Simulation summary

[r2SCAN+rVV10] Cd₃Hg₂Cl₁₀ in R3̄m: theoretical direct gap E_g^dir = 2.61 eV
[DFT-r2SCAN] BaSr2TiO5 in P4/mmm: theoretical direct gap E_g^dir = 2.05 eV
[DFT-HSE06] HfAc₂Te₅ in Pnma: theoretical direct gap E_g^dir = 1.16 eV
[DFT-HSE06] ZrPbSi₂O₈ in Pmma: theoretical direct gap E_g^dir = 2.97 eV
[DFT-HSE06] NiZnF₆ in P4₂nm: theoretical direct gap E_g^dir = 3.76 eV
[DFT-HSE06] ThTe₂I₂ in C2/m: theoretical direct gap E_g^dir = 1.49 eV
[DFT-HSE06] Al₂SbAs in I4̄2d: theoretical direct gap E_g^dir = 1.82 eV
[DFT-HSE06] CaTlI₃ in Cmcm: theoretical direct gap E_g^dir = 4.23 eV
[DFT-HSE06] chalcopyrite BeSiAs₂: theoretical direct gap E_g^dir = 1.66 eV
[DFT-r2SCAN] MoTeO₆ in R3̄: theoretical direct gap E_g^dir = 2.49 eV
[DFT-HSE06] CuLaS₂ in P2₁/c: theoretical direct gap E_g^dir = 2.20 eV
[DFT-HSE06] tin(IV) fluoride in I4/mmm: theoretical direct gap E_g^dir = 5.86 eV
[DFT-HSE06] K2NaAlO3 in Cmme: theoretical direct gap E_g^dir = 4.90 eV
[r2SCAN+rVV10] ZrMgLi₂O₄ in P2/c: theoretical direct gap E_g^dir = 5.15 eV
[DFT (LDA)] CuInP2S6 in Cc: theoretical direct gap E_g^dir = 1.52 eV
[HSE06+D3] WSI in F-43m: theoretical direct gap E_g^dir = 2.23 eV, theoretical density = 8.71 g/cc, formation energy ΔE_cp relative to the most competing phases = 24 meV per atom
[DFT-HSE06] RbLuMo2O8 in P-3m1: theoretical direct gap E_g^dir = 5.58 eV
[DFT-HSE06] cesium cadmium bromide in P6₃/mmc: theoretical direct gap E_g^dir = 4.12 eV; vs experiment: optical gap = 4.1 eV (experimental value quoted from earlier work)
[DFT-HSE06] PtPb₇I₁₆ in P1̄: theoretical direct gap E_g^dir = 2.32 eV
[DFT-HSE06] Dy₄Te₃S₄ in C2/m (remark: 4f levels left out): theoretical direct gap E_g^dir = 2.14 eV
[DFT-HSE06] Na2HfCl6 in P21/c: theoretical direct gap E_g^dir = 5.55 eV
[DFT-r2SCAN] ScBaRbGe₂O₇ in P2₁/m: theoretical direct gap E_g^dir = 4.81 eV
[DFT-r2SCAN] ReAlSi in I4mm: theoretical direct gap E_g^dir = 1.06 eV
[DFT-HSE06] HgPbF₄ in Fddd: theoretical direct gap E_g^dir = 4.12 eV
[DFT-HSE06] KLuO2 in R-3m: theoretical direct gap E_g^dir = 5.44 eV
[r2SCAN+rVV10] Cs₂Mg₂S₃O₁₂ in P2₁3: theoretical direct gap E_g^dir = 6.83 eV
[DFT-HSE06] LaNaTe₂ in R3̄m: theoretical direct gap E_g^dir = 2.85 eV
[DFT-HSE06] Nd₂TeS₂ in P3̄m1 (remark: 4f levels left out): theoretical direct gap E_g^dir = 2.76 eV
[DFT-HSE06] CuPbBr₃ in Cmcm: theoretical direct gap E_g^dir = 2.68 eV
[DFT-HSE06] LiNaTe in Pnma: theoretical direct gap E_g^dir = 3.16 eV
[DFT-HSE06] lithium orthoborate in P6₃/m: theoretical direct gap E_g^dir = 7.40 eV
[DFT-HSE06] SrAl2S4 in Cccm: theoretical direct gap E_g^dir = 5.02 eV